DFT results

Within LDA, a neutral Ge vacancy (Vac_Ge) in VGe3 (Pm-3n) (32-atom host supercell) is found to have a D(E) averaged from about 0.4 eV below to about 0.4 eV above EF of 0.694 states/eV per atom, a near-EF spin polarization of 1.52 %, a total spin moment ms of the cell of 11.96 Bohr magnetons and a highest spin moment of any atom of 1.756 Bohr magnetons.

Within AM05, Si on the P site (Si_P) in hexagonal Li3P (P63/mmc) (+2% biaxial strain in the (0001) plane, 1/18 doping) (remark: doubtful: it includes the strain energy of another functional's geometry) is found to have an energy of substitution of 2.6 eV.

The neutral O interstitial (O_i) in MgAgAs-type LuNiSb (24-atom host supercell) was studied in r2SCAN, where its maximum displacement of a host atom from its unrelaxed position equals 0.477 Å.

A nanosheet of Bi2Sb2STe5 (Pm) (number of layers: 3) was studied in PBE+D3(BJ), where its energy of cleavage equals 0.4 J/m².

A sheet of 3R-MoSSe (R3m) (1 layer) was studied in PBE+D3(BJ), where its E_f equals -0.7 eV/atom.

The (110) surface plane of PtNiCu2 (Pmm2) (t_film = 6.3 Å) was studied in PBEsol, where its WF equals 5.3 eV.

Bi2Sb2SeS3Te2 (Pm) was studied in PBE+D3(BJ), where its average distance from Se to its 3 nearest neighbors equals 2.861 Å and its average distance from S to its 3 nearest neighbors equals 2.716 Å.

Within PBEsol, γ-CuI (F-43m) (remark: doubtful) is found to have a total (electronic + ionic) dielectric constant of 8. As measured, CuI (F-43m) has a static permittivity of 6.5 (experimental value quoted from Hanson et al.).